Crystal & Space group & Case & Method & Remark & Result & measured \\
\hline
LaPtN & P42/mmc & - & GGA-PBEsol & - & formation energy from the elements -1.0 eV per atom & - \\
NiPt$_{5}$Fe$_{2}$ & I4/mmm & - & EAM (force field) & - & polycrystalline shear wave velocity 1.955 km s⁻¹; Debye temperature from elastic wave velocities 276.6 K & - \\
AlB$_{2}$P$_{2}$As & I$\bar{4}$m2 & - & r²SCAN & - & harmonic mean of the directional hole effective masses 0.286 m_e & - \\
Al$_{6}$PAs$_{5}$ & C222 & (001) plane strained biaxially by +1.5% & GFN1-xTB (tight binding) & - & mean atomic volume 22 Å3/atom & - \\
LaCuGe & P$\bar{6}$m2 & - & HSE & - & theoretical band-gap energy 0.0 eV & - \\
TaPtAl & F$\bar{4}$3m & - & HSE & - & mean atomic volume 18 Å3/atom & - \\
LuScTa$_{2}$O$_{8}$ & C2 & constrained to the YLuTa$_{2}$O$_{8}$ lattice & HSE06+BSE & doubtful & binding energy of the first direct exciton 0.636 eV; energy of the first bright exciton 4.947 eV; refractive index n at 589 nm with electron-hole interaction 2.237 & - \\
wurtzite InBi & - & - & PET-OMat-S (machine-learned potential) & - & mean atomic volume 40 Å3/atom & InBi (P4/nmm): volume 29.88 Å³/atom (diffraction) \\
RuPdGaAl & F$\bar{4}$3m & - & GGA-PBEsol & - & formation energy from the elements -0.6 eV per atom & - \\
Ti2AgAl3 & R-3m & - & TPSS & - & theoretical band-gap energy 0.0 eV & - \\
CaAl2S4 & I422 & - & PET-OMat-S (machine-learned potential) & - & formation energy from the elements -1.4 eV per atom & - \\
ordered Cd$_{0.25}$Zn$_{0.75}$Se$_{0.75}$Te$_{0.25}$ & P3m1 & - & LDA & - & formation energy from the elements -0.5 eV per atom & - \\
LiTiCu$_{4}$ & F$\bar{4}$3m & constrained to the LiZrCu$_{4}$ lattice & HSE & without LO-TO splitting & maximum zone-center phonon frequency (no LO-TO splitting) 324 cm-1 & - \\
Sr$_{2}$MgSb$_{2}$ & Cmc2$_{1}$ & - & GGA-PBEsol & - & harmonic mean of the directional hole effective masses 0.398 m_e; G$_{Hill}$ 19.67 GPa; Hill-averaged Young's modulus 49.27 GPa; isotropic Poisson ratio (VRH) 0.253; longitudinal sound velocity v$_{l}$ (polycrystalline) 3.652 km s⁻¹ & - \\
CdZn4Te5 & P3m1 & +1% biaxial strain in the (0001) plane & GGA-PBEsol & doubtful & average ε$_{∞}$ 8.841; polarization-averaged long-wavelength refractive index 2.973 & - \\
TiCoAl$_{2}$ & P4/mmm & - & HSE & doubtful: it includes the strain energy of another functional's geometry & formation energy from the elements -0.4 eV per atom & - \\
HgZn3TeS3 & Cm & - & GGA-PBEsol & doubtful: the gap is so narrow that the bands may be inverted & electron effective mass 0.09 m_e & - \\
LaAuSe2 & Pnnm & -3% biaxial strain in the (010) plane & r2SCAN+SOC & - & theoretical direct band gap 1.505 eV & - \\
ordered K$_{2}$Sn$_{0.5}$Ge$_{0.5}$SeTe & Pm & - & GGA-PBEsol & - & average ε$_{∞}$ 6.836; polarization-averaged long-wavelength refractive index 2.615 & - \\
Mg$_{2}$Y$_{6}$Ga$_{3}$Si & I4mm & - & MS-B86bl & - & density of states N(E) averaged over approximately E$_{F}$ ± 0.4 eV 0.646 states/eV per atom; energy of mixing ΔE$_{mix}$ (reference states: MgY$_{3}$Ga$_{2}$ and MgY$_{3}$Si$_{2}$, both in space group P4/mmm) -2.213 meV per atom & - \\
InAl3P3As & Pmm2 & at 3 GPa & GGA-PBEsol & - & theoretical direct band gap 1.381 eV & - \\
K2FeGeTe4 & I-42m & -1% uniaxial strain along [001] & GGA-PBEsol & - & magnetization M 0.5 μ_B/atom & - \\
Mg2Pd3Sb & P-3m1 & - & r²SCAN & - & formation energy from the elements -0.7 eV per atom & - \\
TaRuAs & F$\bar{4}$3m & - & GGA-PBEsol & - & formation energy from the elements -0.4 eV per atom & - \\
PdSn$_{2}$ & Fm$\bar{3}$m & - & r²SCAN & - & formation energy from the elements -0.3 eV per atom & PdSn2 (I41/acd): formation enthalpy -150 kJ/mol (at 300 K, by direct drop calorimetry) \\
Yb2AgPtSb2 & P-4m2 & - & PET-OMat-S (machine-learned potential) & - & highest Γ-point phonon frequency of the simulation cell 156.4 cm-1; energy of mixing ΔE$_{mix}$ (reference states: YbPtSb and YbAgSb, both in space group F$\bar{4}$3m) -1.279 meV per atom & - \\
MgCrO2 & P4/mmm & - & HSE & not the ground state; doubtful: it relaxed to a cell whose proportions differ from the given one's by over 8% & mean atomic volume 10 Å3/atom & - \\
LaGdCo$_{6}$B$_{4}$ & P6/mmm & - & r²SCAN & doubtful & mean atomic volume 11 Å3/atom & - \\
Ag1 Au1 Ba1 F6 & C2 & +2.25% shear strain between [001] and [010] & r²SCAN & - & lowest zone-centre optic mode frequency (negative when imaginary) 55.17 cm-1 & - \\
Ti$_{2}$Pd$_{3}$Ag & P4mm & - & r²SCAN & - & ρ$_{0}$ × λ (∥ c) 30.22 10⁻¹⁶ Ω m² & - \\
NbRh3Ga2 & P4/mmm & on the lattice of VRh3Ga2 & MS2 & - & density of states N(E) averaged over approximately E$_{F}$ ± 0.2 eV 0.290 states/eV per atom & - \\
TaTiMo$_{2}$ & Cmmm & - & EAM (force field) & - & G$_{Hill}$ 81.79 GPa; Hill-averaged Young's modulus 215.7 GPa; isotropic Poisson ratio (VRH) 0.319; longitudinal sound velocity v$_{l}$ (polycrystalline) 5.404 km s⁻¹; polycrystalline shear wave velocity 2.787 km s⁻¹; Debye temperature from elastic wave velocities 364.3 K & - \\